formula	space group	case	measured	method	remark	result
ZB indium monophosphide	-	-	highest zone-centre phonon 306.9 cm⁻¹ (zinc blende (B3), confocal micro-Raman)	optB88-vdW	without LO-TO splitting	highest zone-center phonon frequency 286 cm⁻¹
SnSe	-	sheet, on the lattice of GeSe	-	PBEsol	-	lowest optical phonon at the zone centre (negative if imaginary) 33.44 cm⁻¹
Ge2HfTiO6	I4mm	-	-	MACE-MPA-0 (machine-learned potential)	-	formation energy -2.39 eV per atom
TiTaSiGe	Pmmm	-	-	PBEsol	-	volume 15.5 Å³ per atom
BaSrIn4As4	P-3m1	-	-	PET-OMat-S (machine-learned potential)	-	lowest optical phonon at the zone centre (negative if imaginary) 33.23 cm⁻¹
BaSrPt2O6	P-6m2	under 7.5 GPa pressure	-	MACE-MPA-0+D3(BJ) (machine-learned potential)	-	volume 13.8 Å³ per atom
Nb3MoS8	Pmm2	ε_[001] = +2%, uniaxial	-	rev-vdW-DF2	-	longest distance from Nb to its first shell of neighbours 2.499 Å; mean transverse strain -0.440 %
MgZn2In2O6	R3m	(0001) plane strained biaxially by +1.6%	-	PBEsol	-	calculated band gap 0.87 eV
HfGeN2	P4/mmm	-	-	PBE	-	volume 11.9 Å³ per atom
GaAlO3	R32	+1.5% (0001) biaxial strain, out-of-plane dimension fixed	-	PBEsol	without LO-TO splitting	highest zone-center phonon frequency 670 cm⁻¹
Ga3P2As	P3m1	-	-	r²SCAN	-	formation energy -0.50 eV per atom
Co4GeSi	R-3m	-	-	PET-OMat-S (machine-learned potential)	-	volume 12.8 Å³ per atom
InAlPAs	P3m1	(0001) plane strained biaxially by +1%	-	SevenNet-0+D3(BJ) (machine-learned potential)	-	energy relative to the unstrained cell 1.828 meV/atom; mean in-plane stress, positive in tension 1.205 GPa
MgHfSb2	R-3m	-	-	PBE	doubtful: it includes the strain energy of another functional's geometry	formation energy -0.31 eV per atom
Ni3Cu3In2	R-3m	-	-	r²SCAN	-	volume 13.2 Å³ per atom
SnGe2O6	C222	under 2.5 GPa pressure	-	PBE	-	volume 18.1 Å³ per atom
TaWS8	P422	-	-	LDA	-	calculated band gap 0.00 eV
LaRh2As2	P4/nmm	(001) plane strained biaxially by -1.5%	-	LDA	-	density of states within about 0.2 eV of the Fermi level 0.627 states/eV per atom
Cs2SnF6	Fm-3m	-	-	r²SCAN	-	static dielectric constant 5.8
In3O4	Fd-3m	-	-	PBE	without LO-TO splitting	highest zone-center phonon frequency 436 cm⁻¹
MgI2	R-3m	-1.6% biaxial strain in the (0001) plane	-	HSE06@PBE	-	calculated smallest direct gap 4.621 eV
Mn2Ge2Se3Te	Pm	-	-	rev-vdW-DF2	-	volume 22.2 Å³ per atom
L10 NiFe	-	(001) plane strained biaxially by -1%	unstrained NiFe (alloy, Fm-3m): saturation moment per atom 1.64 μB (magnetic induction)	r²SCAN	-	net magnetic moment 1.69 μB per atom
Al4O5	Cmcm	on the lattice of Fe4O5	-	LDA+U	-	calculated band gap 0.73 eV
MgW	Cmmm	-1.5% biaxial strain in the (001) plane	-	PBEsol	-	lattice constant a 3.294 Å; lattice constant b 4.169 Å; lattice constant c 4.730 Å; density 10.64 g/cm³; mean distance to the nearest neighbour 2.657 Å; shortest distance from Mg to its first shell of neighbours 2.657 Å
Li3Al2Bi2	C2/m	(010) plane strained biaxially by -1%	-	PBEsol	-	density of states within about 0.2 eV of the Fermi level 0.214 states/eV per atom; energy relative to the unstrained cell 1.401 meV/atom; mean in-plane stress, positive in tension -0.921 GPa
Ba3SrTa2O9	P-3m1	(11-20) plane strained biaxially by +2%	-	AM05	-	calculated smallest direct gap 3.398 eV
NiO (nickelous oxide)	R-3m	-	ordered moment 2 μB (rhombohedral, for Ni, neutron diffraction)	r²SCAN	-	largest spin moment on one atom 1.543 μB
SnMoSSe3	P3m1	-	-	rev-vdW-DF2	doubtful: it relaxed to a cell whose proportions differ from the given one's by over 8%	volume 22.6 Å³ per atom
WTiSe2Te2	P3m1	-	-	rev-vdW-DF2	-	volume 23.7 Å³ per atom
ZrSi2O6	C222	-	-	HSEsol	-	calculated band gap 6.62 eV
Mn4CrB3O10	Cm	-	-	PBE+U	-	formation energy -2.40 eV per atom